Crystal, Space group, Case, Theory, Remark, Result, experiment
Ag4PdNiSn2, Pm, +2% biaxial strain in the (001) plane, PBE, -, density of states within about 0.2 eV of the Fermi level 0.402 states/eV per atom, -
C1 Cr1 N1 Ti1, R3m, -2% biaxial strain parallel to (0001), WC, not the ground state, density of states within about 0.2 eV of the Fermi level 0.710 states/eV per atom; mean Fermi velocity 2.153 10⁵ m/s; spin polarisation near the Fermi level 41.37 %; largest spin moment on one atom 0.879 μB, -
WC-type NbN, -, -, PBEsol, -, "density of states within about 0.2 eV of the Fermi level 0.118 states/eV per atom; Drude plasma energy (mean over directions) 1.656 eV; Drude plasma energy (in the basal plane) 1.764 eV; resistivity times mean free path, ρλ (mean over directions) 56.90 10⁻¹⁶ Ω m²; resistivity times mean free path, ρλ (in the basal plane) 51.02 10⁻¹⁶ Ω m²; resistivity times mean free path, ρλ (along c) 73.96 10⁻¹⁶ Ω m²", "NbN (Fm-3m): plasma energy 10.6 eV (film, ellipsometry), plasma energy 8.89 eV (film, Drude-Lorentz fit to a published dielectric function)"
Fe1 Nb1 S4, P2/m, -, LDA, -, density of states within about 0.2 eV of the Fermi level 0.577 states/eV per atom; spin polarisation near the Fermi level -34.23 %; largest spin moment on one atom 0.801 μB, -
Ag1 Pd2 Ti1, Fm-3m, -, optB88-vdW, -, density of states within about 0.2 eV of the Fermi level 0.962 states/eV per atom; mean Fermi velocity 3.590 10⁵ m/s, -
ThCr2Si2-type BaCo2As2, -, -, PBEsol, -, density of states within about 0.2 eV of the Fermi level 0.883 states/eV per atom; spin polarisation near the Fermi level 26.64 %; largest spin moment on one atom 0.318 μB, -
TiNbCo4, F-43m, -, PBEsol, doubtful, density of states within about 0.2 eV of the Fermi level 1.500 states/eV per atom; largest spin moment on one atom 0.115 μB, -
B2 TiAl, Pm-3m, -, PBEsol, -, "density of states within about 0.2 eV of the Fermi level 1.167 states/eV per atom; mean Fermi velocity 2.740 10⁵ m/s; Drude plasma energy (mean over directions) 4.326 eV; resistivity times mean free path, ρλ (mean over directions) 8.260 10⁻¹⁶ Ω m²", -
Co6 Nb1 Ta1, P4/mmm, -, PBE, doubtful: the differences between the cells may be largely numerical noise or rounding, density of states within about 0.2 eV of the Fermi level 1.021 states/eV per atom, -
Nb1 Ti5, Pmmm, "ε_biax = +2.4% in the (010) plane, all other strains zero", LDA (VWN), -, density of states within about 0.2 eV of the Fermi level 1.908 states/eV per atom, -
S1 Ta1 Te3 W1, P3m1, at 2 gigapascals, rev-vdW-DF2, -, density of states within about 0.2 eV of the Fermi level 0.791 states/eV per atom, -
NbMo, P2/m, -, PBE, -, density of states within about 0.2 eV of the Fermi level 0.634 states/eV per atom, -